We ran r²SCAN on InGa3P3Sb in P3m1 (-1.6% biaxial strain in the (11-20) plane) (remark: without LO-TO splitting) and found that its highest optical phonon frequency at Γ is 382 1/cm.
We ran PBEsol on rhombohedral S2 Sn1 Sr1 in R-3m, No. 166 and found that its elastic tensor component C13 is 44.66 GPa, its elastic tensor component C33 is 87.74 GPa, its elastic tensor component C44 is 45.59 GPa, its VRH Poisson's ratio is 0.271, its speed of sound (longitudinal, polycrystalline) is 4.737 km/s and its polycrystalline transverse sound velocity is 2.656 km/s.
We ran DD-PBE0 on monoclinic Br1 Cs1 F2 Sn1 in Cm, No. 8 ([010] axis strained by +1.5%, remaining dimensions unchanged) and found that its calculated band gap is 5.16 eV.
We ran DSH+SOC on HfTiRuPtSb2 in Cc (+1.6% uniaxial strain along [010]) and found that its calculated band gap is 1.29 eV.
We ran HSE06 on La2GaSe in R-3m (remark: doubtful) and found that its average band velocity magnitude at EF is 5.778 10⁵ m/s.
We ran r²SCAN on tetragonal Cu1 Mo2 Ti3 in P4/mmm, No. 123 and found that its calculated band gap is 0.00 eV.
We ran PBEsol on triclinic Bi4 O7 in P-1, No. 2 (ε_biax = -1.5% in the (100) plane) (remark: doubtful) and found that its ⟨ε∞⟩ is 7.251 and its polarization-averaged long-wavelength refractive index is 2.693.
We ran HISS on tetragonal Al1 Ga4 Sb5 in I-4, No. 82 (remark: without LO-TO splitting) and found that its highest optical phonon frequency at Γ is 319 1/cm.
When triclinic C1 Ge3 O8 in P1, No. 1 (fixed Si₃CO₈ cell) is calculated with HSE06, the calculated band gap is 6.02 eV.
When CuAl3 in Pmmn is calculated with r²SCAN, the electron-phonon coupling constant λ is 0.321 and the electronic MFP λe (T = 300 K) is 20.98 nm.
We ran r²SCAN+D3(BJ) on hexagonal Br1 H1 I1 Y1 in P6₃mc, No. 186 (under an applied pressure of 2 GPa) and found that its lowest Γ-point phonon frequency excluding acoustic modes (imaginary reported as negative) is 25.07 1/cm.
We ran HSE06 on monoclinic Cd3 Pb1 S6 Sn2 in Pm, No. 6 (remark: doubtful: the cell and its end members may not have kept one structure) and found that its mixing energy relative to Pb₂SnS₃ and Cd₂SnS₃ in the Pmmn structure is -0.718 meV/atom.
When monoclinic Ge1 O6 Se2 in P2₁/c, No. 14 (ε_biax = +0.5% in the (100) plane) is calculated with HSE06, the calculated min. direct gap is 5.829 eV. As measured, unstrained Ge1 O6 Se2 (P21/c) has a band gap of 5.27 eV (powder, optical diffuse reflectance).
We ran r²SCAN on monoclinic Br4 Cs2 In1 K1 in P2/m, No. 10 (under an applied pressure of 6 GPa) and found that its unit-cell edge length a is 8.177 Å, its b is 4.006 Å, its unit-cell parameter c is 8.224 Å, its density is 4.683 g cm⁻³, its mean nearest-neighbour distance is 3.149 Å and its minimum first-shell distance around Br is 3.073 Å.
We ran PET-MAD-S 1.6 (machine-learned potential) on tetragonal Al1 In6 N7 in I-4m2, No. 119 and found that its formation enthalpy is -0.30 eV per atom.
We ran r²SCAN on cubic Pt1 Ru3 in Pm-3m, No. 221 (fixed Fe₃Pt cell) (remark: without LO-TO splitting) and found that its highest optical phonon frequency at Γ is 225 1/cm.
We ran HSE06 on trigonal As2 Ba1 S8 Ti1 in P-3, No. 147 and found that its CBM effective mass is 1.26 m_0.
When rhombohedral I2 K1 Tl1 in R3m, No. 160 ([11-20] axis strained by +4.5%, remaining dimensions unchanged) is calculated with PBEsol (remark: without LO-TO splitting), the highest optical phonon frequency at Γ is 100 1/cm.
We ran mBEEF on orthorhombic Si2 Sn1 in Imma, No. 74 (under an applied pressure of 0.5 GPa) and found that its volume is 23.9 Å³/atom.
When orthorhombic Mg2 S1 Te3 Zn2 in Pmm2, No. 25 is calculated with r²SCAN, the unit-cell edge length a is 4.287 Å, the b is 8.690 Å, the unit-cell parameter c is 6.089 Å, the density is 4.350 g cm⁻³, the mean nearest-neighbour distance is 2.550 Å and the mean interatomic distance between tellurium and its 4 nearest neighbouring atoms is 2.708 Å.
We ran r²SCAN+SOC on Ga2SnS in I-42d and found that its CBM effective mass is 0.05 m_0.
When ScAl2CNO in R-3m (-1.5% uniaxial strain along [11-20]) is calculated with r²SCAN, the unit-cell edge length a is 3.222 Å, the unit-cell parameter c is 44.57 Å, the density is 3.537 g cm⁻³, the mean nearest-neighbour distance is 1.963 Å, the minimum first-shell distance around O is 1.860 Å and the largest O–ligand distance in the first coordination shell is 1.860 Å.
When 1T-SnSe₂ ([11-20] axis strained uniaxially by +4.5%) is calculated with r²SCAN+D3(BJ), the unit-cell edge length a is 3.838 Å, the unit-cell parameter c is 6.123 Å, the density is 5.729 g cm⁻³, the mean nearest-neighbour distance is 2.683 Å, the minimum first-shell distance around Sn is 2.683 Å and the largest Sn–ligand distance in the first coordination shell is 2.755 Å. When unstrained SnSe2 (CdI2 type (C6), P-3m1) is measured, a = 3.799 Å. When unstrained SnSe2 (trigonal, P-3m1) is measured, the density is 6.01 g/cm³.
We ran rigid-ion Morse (force field) on orthorhombic Ge2 O8 Ti1 Zr1 in Immm, No. 71 (under an applied pressure of 2.5 GPa) and found that its lowest Γ-point phonon frequency excluding acoustic modes (imaginary reported as negative) is 170.0 1/cm.